AlSc₂YN₄ (Cm) (ordered, space group Cm, 54% unlike pairs) was studied in DFT (PBEsol), where its length of lattice vector a equals 10.44 angstrom, its b lattice parameter equals 3.152 angstrom, its c lattice constant equals 5.580 angstrom, its calculated density equals 4.792 g/cm³ and its average distance from each atom to its closest neighbor equals 2.148 angstrom.
Zn₂MgO₃ (P6₃mc) (ε_[11̄00] = +2.4%, uniaxial) was studied in DFT (PBEsol), where its length of lattice vector a equals 3.307 angstrom, its c lattice constant equals 15.38 angstrom, its calculated density equals 4.711 g/cm³, its average distance from each atom to its closest neighbor equals 1.978 angstrom, its shortest center-to-vertex distance in the Zn coordination polyhedron equals 1.981 angstrom and its longest Zn–X distance (X = first-shell neighbor) equals 1.991 angstrom.
Within DFT (PBE), Ba2ZnBiSb (Ima2) (+1.2% biaxial strain in the (100) plane) is found to have a length of lattice vector a of 7.097 angstrom, a b lattice parameter of 14.60 angstrom, a c lattice constant of 7.430 angstrom, a calculated density of 5.786 g/cm³, an average distance from each atom to its closest neighbor of 3.082 angstrom and a shortest center-to-vertex distance in the Bi coordination polyhedron of 2.897 angstrom.
lanthanum lutetium oxide (Pnma) (ε_[001] = +1%, uniaxial) was studied in DFT (PBEsol), where its length of lattice vector a equals 5.960 angstrom, its b lattice parameter equals 8.300 angstrom, its c lattice constant equals 5.841 angstrom, its calculated density equals 8.319 g/cm³, its average distance from each atom to its closest neighbor equals 2.233 angstrom and its shortest center-to-vertex distance in the Lu coordination polyhedron equals 2.195 angstrom.
Experiment gives unstrained ZnSr2N2 (I4/mmm) a = 3.857, c = 12.935 Å (diffraction). Within DFT (PBEsol), ZnSr₂N₂ (I4/mmm) (biaxially strained by +2% in the (001) plane) is found to have a length of lattice vector a of 3.893 angstrom, a c lattice constant of 12.60 angstrom, a calculated density of 4.674 g/cm³, an average distance from each atom to its closest neighbor of 2.084 angstrom, a shortest center-to-vertex distance in the Zn coordination polyhedron of 1.819 angstrom and a longest Zn–X distance (X = first-shell neighbor) of 1.819 angstrom.
Hf₂YKSe₆ (Amm2) was studied in DFT (PBEsol), where its length of lattice vector a equals 10.27 angstrom, its b lattice parameter equals 7.210 angstrom, its c lattice constant equals 7.501 angstrom, its calculated density equals 5.735 g/cm³ and its average distance from each atom to its closest neighbor equals 2.697 angstrom.
Sn2Ge2SeTe3 (Cm) was studied in DFT (PBE), where its length of lattice vector a equals 7.718 angstrom, its b lattice parameter equals 4.309 angstrom, its c lattice constant equals 14.51 angstrom, its calculated density equals 5.938 g/cm³, its average distance from each atom to its closest neighbor equals 2.852 angstrom and its lattice angle β of the conventional cell equals 101.9 deg.
ZnCd₂Se₃ (I4̄m2) (biaxially strained by +1% in the (001) plane) was studied in DFT (r2SCAN), where its length of lattice vector a equals 4.251 angstrom, its c lattice constant equals 17.86 angstrom, its calculated density equals 5.423 g/cm³, its average distance from each atom to its closest neighbor equals 2.570 angstrom, its shortest center-to-vertex distance in the Se coordination polyhedron equals 2.492 angstrom and its longest Se–X distance (X = first-shell neighbor) equals 2.651 angstrom.
Within PBE+D3(BJ), ordered Hf₀.₇₅Ti₀.₂₅Te₂ (P2/m) (biaxially strained by -0.75% in the (001) plane) is found to have a length of lattice vector a of 6.610 angstrom, a b lattice parameter of 3.807 angstrom, a c lattice constant of 13.00 angstrom, a calculated density of 8.145 g/cm³, an average distance from each atom to its closest neighbor of 2.823 angstrom and a shortest center-to-vertex distance in the Ti coordination polyhedron of 2.776 angstrom.
AlGa₂B₃N₆ (Amm2) was studied in PBE+D3(BJ), where its length of lattice vector a equals 6.592 angstrom, its b lattice parameter equals 2.779 angstrom, its c lattice constant equals 15.18 angstrom, its calculated density equals 3.379 g/cm³, its average distance from each atom to its closest neighbor equals 1.567 angstrom and its shortest center-to-vertex distance in the Al coordination polyhedron equals 1.704 angstrom.
AlCoMnSi (F4̄3m) was studied in DFT (PBE), where its length of lattice vector a equals 5.638 angstrom, its calculated density equals 6.262 g/cm³, its average distance from each atom to its closest neighbor equals 2.441 angstrom, its shortest center-to-vertex distance in the Al coordination polyhedron equals 2.441 angstrom and its longest Al–X distance (X = first-shell neighbor) equals 2.441 angstrom.
ordered Zr₀.₅Ti₀.₅Si (Pmc2₁) (biaxially strained by +1.2% in the (001) plane) was studied in DFT (PBEsol), where its length of lattice vector a equals 3.745 angstrom, its b lattice parameter equals 5.200 angstrom, its c lattice constant equals 6.673 angstrom, its calculated density equals 4.990 g/cm³, its average distance from each atom to its closest neighbor equals 2.546 angstrom and its shortest center-to-vertex distance in the Si coordination polyhedron equals 2.440 angstrom.